Nb2SSe3 in P-6m2 | r2SCAN+D3(BJ) | DOS near EF (about ±0.4 eV): 0.709 states/eV per atom
high-pressure UO3 (1 0 0) surface, 7.8 Å thick | HSE | computed lowest direct band-gap energy E_dir: 3.703 eV; vs measured: bulk UO3 (P21): band gap 2.17 eV (experimental value quoted from Idriss)
Ag2RuFeO8 in I-4, #82 | r²SCAN | DOS near EF (about ±0.4 eV): 0.237 states/eV per atom | spin polarization near the Fermi level: 23.77 % | maximum atom-resolved spin moment: 1.270 μB
Al2Ga4Ca3 (0 1 0) surface in C2/m, #12, 6.6 Å thick | HSE | computed E_gap: 0.0 eV
ScPdCu3Ni in R3m | PET-OMat-S (machine-learned potential) | heat of formation: -0.4 eV atom⁻¹
NiUSr2O6 in Fm-3m, #225 | PET-OMat-S (machine-learned potential) | volume: 14 Å³ per atom
SnZrS2Te2 in Pm, #6, two-dimensional structure, 3 layers thick | HSEsol | DOS near EF (about ±0.2 eV): 0.206 states/eV per atom
BiScK2Te4 in P2/m, #10, Sn dopant on a Bi site (SnBi), on 1 of 4 sublattice sites | r²SCAN | lattice parameter a: 7.726 Å | cell parameter along the b axis: 4.415 Å | length of lattice vector c: 8.543 Å | average of the 6 shortest interatomic distances from the doping site: 3.073 Å | atomic volume change ΔΩ/Ω0: -0.611 %
Al3In4P6As in R3m, #160, Ge dopant on an In site (GeIn) (site 1 of 4), on 1 of 12 sublattice sites | r2SCAN+D3(BJ) (remark: doubtful: it includes the strain energy of another functional's geometry) | substitution energy E_sub: 1.6 eV
AlAg2Te3 in Cc, #9 | HISS | computed E_gap: 0.0 eV
Ga2CoY2 in C2/m, #12 | PET-OMat-S (machine-learned potential) | incompressibility: 78 GPa
Ru3Nb5 in P4/mmm, #123 | vdW-DF3-opt2 | DOS near EF (about ±0.4 eV): 1.144 states/eV per atom
ZnRh3Cr2 in P4/mmm, #123 | GGA-PBEsol | lattice parameter a: 2.989 Å | length of lattice vector c: 8.850 Å | ρ: 10.04 g/cm3 | mean nearest-neighbour distance: 2.554 Å | shortest interatomic contact: 2.530 Å
Ba2SrNBi in P4/mmm, #123, neutral Sr antisite on the Ba site (SrBa), 30-atom cell, chemical potentials of the pure elements | r2SCAN+D3(BJ)-ATM | defect formation energy: -0.1 eV
Ni4CoFe in P3m1, #156 | GGA-PBEsol | incompressibility: 220 GPa
Ni8Y3La in Cm, #8, neutral vacancy on the Ni sublattice (VNi) (site 3 of 4), 36-atom cell, chemical potentials of the pure elements | HSE (remark: doubtful: it includes the strain energy of another functional's geometry) | defect formation energy: 1.8 eV
Cs4Al4AsTe7 in P1, close pair | r²SCAN | defect–defect interaction energy (negative if attractive): -0.619 eV
Ni4Pd4Pt in I4/mmm, #139, Fe dopant on a Ni site (FeNi), on 1 of 12 sublattice sites | r2SCAN+rVV10 | DOS near EF (about ±0.4 eV): 0.947 states/eV per atom | spin polarization near the Fermi level: -69.20 % | total magnetization of the cell: 18.58 μB | maximum atom-resolved spin moment: 3.453 μB
AuCuLaGe2 (1 0 0) surface in I-4m2, #119, 4.3 Å thick | GGA-PBEsol | specific surface energy: 1.2 J m-2
Tl3CO3F in P6_3/m, #176, Ge dopant on a C site (GeC), on 1 of 4 sublattice sites | HSE | computed maximum bandgap in the neighbourhood of the Fermi energy: 3.439 eV | computed gap between the highest occupied and lowest unoccupied levels: 3.439 eV
orthorhombic TiNiSi in Pnma, neutral Ni-on-Si antisite, 24-atom cell | r2SCAN+rVV10 | DOS near EF (about ±0.4 eV): 0.635 states/eV per atom
Al2Ti5C3 MAX phase, Ru dopant on an Al site (RuAl), on 1 of 8 sublattice sites | r²SCAN | lattice parameter a: 3.052 Å | length of lattice vector c: 48.39 Å | average of the 12 shortest interatomic distances from the doping site: 2.941 Å | atomic volume change ΔΩ/Ω0: -1.049 %
ZnPd3La2Ge4 in C222, #21, In dopant on a Ge site (InGe) (site 2 of 3), on 1 of 12 sublattice sites | HSE (remark: doubtful: it includes the strain energy of another functional's geometry) | substitution energy E_sub: 0.3 eV
Cd3BeS2Te2 (11-20) surface in R3m, #160, 8.4 Å thick | HSE | specific surface energy: 0.2 J m-2
Ti4Pb2O9F2 in C2/m, #12 | r²SCAN | volume: 12 Å³ per atom
zircon-type ScVO4 in I41/amd, Y substituting for V, 1 in 6 | DFT-LDA (remark: doubtful: it includes the strain energy of another functional's geometry) | substitution energy E_sub: 2.9 eV
CoRuHfSc (1 1 0) surface in F-43m, #216, 6.7 Å thick | HSE | workfunction: 4.1 eV
ordered GaTe0.5S0.5 in C2/m, #12, two-dimensional structure, 2 layers thick | HSE06+D3 (remark: doubtful: the result may have an error that comes from the set-up or the analysis) | electron effective mass: 0.21 mₑ
Ru2YbP2 in I4/mmm, #139 | HSE12 | DOS near EF (about ±0.4 eV): 0.232 states/eV per atom
Pt3SnSeS7 in Cm, neutral S vacancy (site 4 of 7), 24-atom cell, from the pure elements | HSE06+D3(BJ) (remark: doubtful: it includes the strain energy of another functional's geometry) | defect formation energy: 2.8 eV
Y8GaAl2 in P-1, neutral Al interstitial, 33-atom cell, from the pure elements | HSE (remark: doubtful: it includes the strain energy of another functional's geometry) | defect formation energy: -0.1 eV
ZnAgYLa (1 1 0) surface in F-43m, #216, 12.9 Å thick | GGA-PBEsol | workfunction: 3.1 eV